Calculated properties

Calculations on rubidium telluride (space group Pnma, no. 62) with r2SCAN yield an effective mass of electrons of 0.28 mₑ.

When MnCoNiGe (alloy, Fm-3m) is measured, the saturation moment per atom is 1.025 μB (5 K, magnetisation isotherm to 50 kOe). Calculations on MnCoNiGe (space group F-43m, no. 216) with r2SCAN yield a magnetic moment of 1.49 Bohr magnetons per atom.

Calculations on chromium sulfide bromide (space group Pmmn, no. 59) with r2SCAN yield an enthalpy of formation of -1.08 eV per atom.

With r2SCAN+rVV10, we obtain for Ca3CdBr8 (space group R-3m, no. 166) an atomic volume of 31.2 Å^3/atom.

With HSE06, we obtain for MgPH (space group C2, no. 5) a calculated band-gap energy of 2.87 eV.

With HSE06, we obtain for BaHgGe2Se6 (space group P1, no. 1) a calculated band-gap energy of 2.34 eV.

Calculations on K3SBr (space group Pm-3m, no. 221) with HSE06 yield a calculated band-gap energy of 2.67 eV.

Calculations on ScTa2NSe5 (space group P-1, no. 2) with HSE06 yield a calculated band-gap energy of 0.00 eV.